{"formula": "CsLi3Cl4", "sg": "Cmcm, no. 63", "xc": "r2SCAN meta-GGA", "cell volume per atom [Å3/atom]": 23}
{"formula": "CuCoO(PO4)", "sg": "C2/c, no. 15", "xc": "r2SCANh", "cell volume per atom [Å3/atom]": 11}
{"formula": "Ba2BeH6", "sg": "P3m1, no. 156", "xc": "r2SCAN meta-GGA", "cell volume per atom [Å3/atom]": 16}
{"formula": "Dy2MgSn2", "sg": "P4/mbm, no. 127", "xc": "DFT (PBE)", "cell volume per atom [Å3/atom]": 26}
{"formula": "Hg3Se2Cl2", "sg": "I2_13, no. 199", "xc": "r2SCAN meta-GGA", "cell volume per atom [Å3/atom]": 28, "observed": "volume 26.56 Å³/atom (diffraction)"}
{"formula": "Rb3Co2O5", "sg": "C2/m, no. 12", "xc": "r2SCAN+U", "cell volume per atom [Å3/atom]": 18}
{"formula": "PrAcN2", "sg": "Cmmm, no. 65", "xc": "r2SCAN meta-GGA", "cell volume per atom [Å3/atom]": 24}
{"formula": "La6OsI10", "sg": "P-1, no. 2", "xc": "r2SCAN+rVV10", "cell volume per atom [Å3/atom]": 42, "observed": "volume 41.38 Å³/atom (293 K, diffraction)"}